First-principles data

| Crystal | Space group | Case | experiment | Theory | Remark | Result |
|---|---|---|---|---|---|---|
| O3SiSn | Pm-3m, No. 221 | - | - | PBE0@PBE | - | theoretical Eg^dir 3.737 eV |
| hcp Sc | P63/mmc | +0.75% biaxial strain in the (10-10) plane | - | TPSS | - | N(E) within ~0.2 eV of EF 2.047 states/eV per atom; average Fermi velocity 2.242 10⁵ m/s |
| GeTa | P6_3/mmc, No. 194 | - | - | PW91 | - | N(E) within ~0.2 eV of EF 0.901 states/eV per atom; average Fermi velocity 3.758 10⁵ m/s |
| ordered Si0.5Ge0.5 | R-3m, No. 166 | under biaxial strain of +1% in the (0001) plane | Si0.5Ge0.5 (diamond-type random alloy, Fd-3m): highest zone-centre phonon = 490 cm⁻¹ (film, 300 K, Raman scattering) | GFN1-xTB (tight binding) | without LO-TO splitting | highest Γ-point phonon frequency 388 cm^-1 |
| ordered Ga0.75Al0.25As | R3m, No. 160 | -1% strain applied along the [1-100] axis | - | GGA-PBEsol | - | volume per atom 23 Å^3/atom |
| Si2Sn | P-3m1, No. 164 | - | - | PET-MAD-S 1.6 (machine-learned potential) | - | modulus of rigidity (Hill average) 36.17 GPa; Young's modulus E in the Hill approximation 91.57 GPa; c11 118.6 GPa; c12 41.14 GPa; c13 34.15 GPa; c33 130.8 GPa |
| F5InOSb | C2/m, No. 12 | - | - | PW91 | doubtful | orientationally averaged effective hole mass (harmonic average) 2.027 m₀ |
| Cr2O3 | R-3c | +3.6% shear strain between [11-20] and [1-100] | - | RPBE | - | net magnetization 0.0 μB/atom |
| alpha-quartz-type BO4P | - | - | volume = 9.48 Å³/atom (diffraction) | PBE+D3 | - | volume per atom 10 Å^3/atom |
| cubic spinel Al2S4Zn | - | - | - | PET-OMat-S (machine-learned potential) | - | lowest zone-center optical phonon frequency (negative if imaginary) 114.2 cm^-1 |
| BaLa3SSb3 | P-6m2, No. 187 | at p = 1.5 GPa | - | GGA-PBE | - | volume per atom 39 Å^3/atom |
| ScSi2V | Pmma, No. 51 | - | - | GGA-PBE | - | E_form -0.3 eV/atom |
| MgS6SnY2 | P-6m2, No. 187 | - | - | PET-OMat-S (machine-learned potential) | - | E_form -1.3 eV/atom |
| CTaTi | Imma, No. 74 | under biaxial strain of +1.5% in the (001) plane | - | PET-OMAD-S (machine-learned potential) | - | E(ε) − E(0) 1.016 meV atom⁻¹; mean in-plane normal stress in the tension-positive convention 1.389 GPa |
| HfO4V | Cmmm, No. 65 | +2.25% strain applied along the [001] axis | - | PET-OMat-S (machine-learned potential) | - | volume per atom 12 Å^3/atom |
| Cr2I2ClBr3 | - | sheet, -0.5% biaxial strain in its plane | - | r²SCAN | doubtful | conduction band minimum below the vacuum level 5.0 eV |